Simulation summary

SbTe (P-3m1, No. 164), tantalum-for-antimony substitution (TaSb) (site 1 of 3), 1/18 substitution | r²SCAN+rVV10 | a-axis lattice constant 4.301 Å | cell length c 24.08 Å | average distance from the dopant site to its 6 nearest neighbors 2.838 Å | relative variation of the volume per atom -0.843 %
Pd8SbP2 (C2/m, No. 12) | r2SCAN | a-axis lattice constant 7.371 Å | unit-cell edge length b 10.82 Å | cell length c 4.388 Å | volumetric mass density 10.16 g/cm3 | ⟨d_NN⟩ 2.410 Å | β angle of the conventional unit cell 104.8 degrees
sulphotsumoite (Bi3Te2S), cadmium-for-bismuth substitution (CdBi) (next to 3 Bi), 1/18 substitution | r²SCAN+D3(BJ) | a-axis lattice constant 4.288 Å | cell length c 23.83 Å | average distance from the dopant site to its 3 nearest neighbors 2.992 Å | relative variation of the volume per atom -1.451 %
Hg2ZnSTe2 (I-4m2) | r2SCAN | a-axis lattice constant 4.393 Å | cell length c 18.57 Å | volumetric mass density 6.985 g/cm3 | ⟨d_NN⟩ 2.628 Å | smallest interatomic separation 2.606 Å
ZrV2SnSe8 (P2/m), Ta substituting for V (site 1 of 2), 1 in 4 | rVV10 | a-axis lattice constant 6.556 Å | unit-cell edge length b 3.698 Å | cell length c 12.06 Å | average distance from the dopant site to its 6 nearest neighbors 2.636 Å | relative variation of the volume per atom 1.516 %
calcium rhodium silver nitride Ca2RhAgN (P4/mmm, No. 123) | r2SCAN | a-axis lattice constant 5.024 Å | cell length c 3.792 Å
lanthanum yttrium copper oxide LaYCu2O4 (P-3m1, No. 164), nitrogen-for-oxygen substitution (NO) (site 2 of 2), 1/16 substitution | r2SCAN | a-axis lattice constant 3.699 Å | cell length c 11.32 Å | avg. dopant–NN distance 1.742 Å | relative variation of the volume per atom 0.286 %
CsRbOsO4 (I-4) | r2SCAN | a-axis lattice constant 6.707 Å | cell length c 8.366 Å
nickel tin selenide Ni6SnSe2 (Cm, No. 8), indium-for-tin substitution (InSn), 1/4 substitution | r2SCAN | a-axis lattice constant 5.177 Å | unit-cell edge length b 5.177 Å | cell length c 9.655 Å | average distance from the dopant site to its 12 nearest neighbors 2.619 Å | relative variation of the volume per atom -0.024 %
LaAu9Zn3 (P-1) | r2SCAN | a-axis lattice constant 5.356 Å | unit-cell edge length b 6.917 Å | cell length c 7.233 Å
La5Ga2 intermetallic (C2/c, No. 15), silicon-for-gallium substitution (SiGa), 1/8 substitution | r2SCAN (remark: doubtful: the cells may differ in a second way, such as a distortion that only some of them made, so their differences needn't come from the stated change) | a-axis lattice constant 10.52 Å | unit-cell edge length b 15.44 Å | cell length c 6.780 Å
Rb2CrH5 (P4/mmm), Ni substituting for Cr, 1 in 4 | HSE06 (remark: not the ground state) | a-axis lattice constant 6.210 Å | cell length c 3.707 Å | average distance from the dopant site to its 6 nearest neighbors 1.643 Å | relative variation of the volume per atom -1.778 %
gold tin antimonide Au4Sn3Sb (Pmm2, No. 25) | r2SCAN (remark: doubtful: the k-mesh, or the interpolation on it, may be too coarse) | a-axis lattice constant 4.012 Å | unit-cell edge length b 4.077 Å | cell length c 10.89 Å
indium gallium aluminum nitride In2Ga3AlN6 (R3, No. 146), carbon-for-nitrogen substitution (CN) (site 4 of 4), 1/12 substitution | r2SCAN | a-axis lattice constant 5.752 Å | cell length c 15.91 Å | average distance from the dopant site to its 4 nearest neighbors 2.057 Å | relative variation of the volume per atom 0.885 %
zirconium niobium nitride Zr3NbN4 (R-3m, No. 166), tantalum-for-niobium substitution (TaNb), 1/4 substitution | r2SCAN | a-axis lattice constant 3.219 Å | cell length c 31.28 Å | average distance from the dopant site to its 6 nearest neighbors 2.175 Å | relative variation of the volume per atom -0.047 %
calcium titanium iridium oxide CaTi2IrO8 (Cmmm, No. 65) | r2SCAN | a-axis lattice constant 6.500 Å | unit-cell edge length b 6.743 Å | cell length c 6.275 Å
Pb4SnSeTe4 (I4mm, No. 107) | r2SCAN | a-axis lattice constant 4.557 Å | cell length c 32.42 Å
manganese aluminum (MnAl) (Pm-3m, No. 221), niobium-for-aluminum substitution (NbAl), 1/16 substitution | r2SCAN | a-axis lattice constant 3.045 Å | average distance from the dopant site to its 8 nearest neighbors 2.671 Å | relative variation of the volume per atom 1.380 %
zirconium triselenide (ZrSe3) (P21/m, No. 11) | r²SCAN+D3(BJ) | a-axis lattice constant 5.430 Å | unit-cell edge length b 3.759 Å | cell length c 9.484 Å [experimental value: a = 5.411, b = 3.749, c = 9.44 Å (on the paper's own axes)]
titanium cobalt germanide TiCoGe (P31m, No. 157) | r2SCAN (remark: doubtful: the run may have ended in a false, metastable or unconverged electronic or spin state) | a-axis lattice constant 6.203 Å | cell length c 3.664 Å
dicalcium aluminate (Ca2Al2O5) (Fmmm, No. 69) | HSE06 | a-axis lattice constant 7.447 Å | unit-cell edge length b 7.643 Å | cell length c 14.40 Å
Sc2NiGa (P4/mmm) | r2SCAN | a-axis lattice constant 3.223 Å | cell length c 6.633 Å | volumetric mass density 5.262 g/cm3 | ⟨d_NN⟩ 2.782 Å | average distance d_avg from Sc to the 14 nearest atoms 3.006 Å
sodium lithium zirconium oxide Na2Li2ZrO4 (C2/m, No. 12) | r2SCAN | a-axis lattice constant 10.93 Å | unit-cell edge length b 3.223 Å | cell length c 7.767 Å
SrRh2Sn2 intermetallic (P4/nmm, No. 129) | r2SCAN | a-axis lattice constant 4.546 Å | cell length c 10.73 Å | volumetric mass density 7.953 g/cm3 | ⟨d_NN⟩ 2.807 Å | smallest interatomic separation 2.636 Å
NbS3-I (P-1), Si substituting for S (site 4 of 6), 1 in 24 | r²SCAN+rVV10 | a-axis lattice constant 5.000 Å | unit-cell edge length b 6.707 Å | cell length c 9.218 Å | average distance from the dopant site to its 4 nearest neighbors 2.677 Å | relative variation of the volume per atom -0.222 %
cesium rubidium copper phosphide CsRb3Cu2P2 (Pm, No. 6) | r2SCAN | a-axis lattice constant 6.240 Å | unit-cell edge length b 6.074 Å | cell length c 6.770 Å
TaAlCo4 intermetallic (F-43m, No. 216) | r2SCAN | a-axis lattice constant 6.572 Å | volumetric mass density 10.38 g/cm3 | ⟨d_NN⟩ 2.442 Å | average distance d_avg from Co to the 6 nearest atoms 2.324 Å
MnFe7 intermetallic (I4/mmm, No. 139), cadmium-for-manganese substitution (CdMn), 1/4 substitution | r2SCAN | a-axis lattice constant 4.066 Å | cell length c 11.60 Å | average distance from the dopant site to its 8 nearest neighbors 2.602 Å | relative variation of the volume per atom 4.041 %
SrLaIr2Ga2 intermetallic (P-3m1, No. 164) | r2SCAN | a-axis lattice constant 4.282 Å | cell length c 8.688 Å | volumetric mass density 9.031 g/cm3 | ⟨d_NN⟩ 2.732 Å | smallest interatomic separation 2.478 Å
ordered Sn0.2Si0.8 (Imm2, No. 44) | r2SCAN | a-axis lattice constant 4.000 Å | unit-cell edge length b 20.08 Å | cell length c 5.656 Å
silver thiophosphate (Ag3PS4) (Pmn21, No. 31), niobium-for-silver substitution (NbAg) (site 1 of 2), 1/12 substitution | HSE06 | a-axis lattice constant 7.630 Å | unit-cell edge length b 7.170 Å | cell length c 6.652 Å | average distance from the dopant site to its 4 nearest neighbors 2.313 Å | relative variation of the volume per atom 3.429 %
Si5C (P2/m, No. 10) | r2SCAN | a-axis lattice constant 6.275 Å | unit-cell edge length b 3.573 Å | cell length c 8.847 Å